Calculations on B1 yttrium nitride with r²SCAN yield a mean atomic volume of 14.7 Å3/atom. In experiments on YN (Fm-3m), the volume is 14.65 Å³/atom (diffraction).
With PBE, we obtain for GaAlSb$_2$ (gallium aluminum antimonide) (No. 12) a mean atomic volume of 23.9 Å3/atom.
With LDA, we obtain for Fe$_3$SSe$_2$ (No. 129) a mean atomic volume of 16.2 Å3/atom.
With PBE, we obtain for GeSiO4 (C2) (-0.75% uniaxial strain along [100]) a mean atomic volume of 15.9 Å3/atom.
Calculations on diniobium carbide (Nb$_2$C) (No. 164) with PBE yield a mean atomic volume of 14.1 Å3/atom.
Calculations on BeCOSi (No. 25) with MACE-MPA-0 (machine-learned potential) yield a mean atomic volume of 9.3 Å3/atom.
Calculations on CdPtSeTe (No. 123) with PBEsol yield a mean atomic volume of 21.7 Å3/atom.
Calculations on AgAsBr4 (P2/m) (at 1 GPa) with PET-OMat-S (machine-learned potential) yield a mean atomic volume of 28.9 Å3/atom.
With LDA, we obtain for Se$_3$Sn$_2$TeZn$_2$ (No. 123) a mean atomic volume of 22.9 Å3/atom.
With PW91, we obtain for the Ti-Ta-Nb-Co compound TiTaNbCo$_9$ (No. 99) (-2% biaxial strain in the (001) plane) a mean atomic volume of 11.5 Å3/atom.
With LDA, we obtain for ZrPtSe$_4$ (zirconium platinum selenide) (No. 164) a mean atomic volume of 21.4 Å3/atom.
Calculations on the W-Ag compound W$_3$Ag$_2$ (No. 69) with PBEsol yield a mean atomic volume of 16.1 Å3/atom.
With MACE-MPA-0 (machine-learned potential), we obtain for BaSnSO6 (F-43m) a mean atomic volume of 12.9 Å3/atom.
With PET-OMat-S (machine-learned potential), we obtain for CsCl-type RuSi (Pm-3m) a mean atomic volume of 12.7 Å3/atom.
Calculations on Ge$_3$SSe$_4$Sn$_2$ (No. 8) (+0.5% biaxial strain in the (001) plane) with r²SCAN yield a mean atomic volume of 25.1 Å3/atom.
Calculations on ZrSnO$_4$ (zirconium tin oxide) (No. 164) (-1.5% biaxial strain in the (0001) plane) with LDA yield a mean atomic volume of 12.8 Å3/atom.
Calculations on gamma-tellurium dioxide with PBE yield a mean atomic volume of 16.8 Å3/atom. Experimentally, TeO2 (P212121) has a volume of 15.23 Å³/atom (diffraction).
Calculations on ScInN$_2$ (scandium indium nitride) (No. 166) (-3% uniaxial strain along [0001]) with PET-MAD-S 1.6 (machine-learned potential) yield a mean atomic volume of 11.7 Å3/atom.
With PBE, we obtain for the Mo-Ir-Pt-Ag compound Mo$_4$IrPt$_2$Ag (No. 25) (-0.75% biaxial strain in the (001) plane) a mean atomic volume of 15.3 Å3/atom.
Calculations on C$_2$GeSi (No. 156) (+2.4% biaxial strain in the (11-20) plane) with MACE-MPA-0 (machine-learned potential) yield a mean atomic volume of 12.0 Å3/atom.
With PET-OMat-S (machine-learned potential), we obtain for Pb$_3$STe$_2$ (No. 63) a mean atomic volume of 32.8 Å3/atom.
With PBEsol, we obtain for Hf$_5$SnN$_6$ (hafnium tin nitride) (No. 12) (-1.2% biaxial strain in the (010) plane) a mean atomic volume of 11.9 Å3/atom.
With r2SCAN+rVV10, we obtain for Zr8C3N5 (C2/m) (C2/m order with 46% unlike pairs) a mean atomic volume of 12.4 Å3/atom.
With PBEsol, we obtain for LiCAF (LiCAF) (-1.5% biaxial strain in the (0001) plane) a mean atomic volume of 11.4 Å3/atom. When unstrained LiCaAlF6 (P-31c) is measured, the volume is 11.63 Å³/atom (diffraction).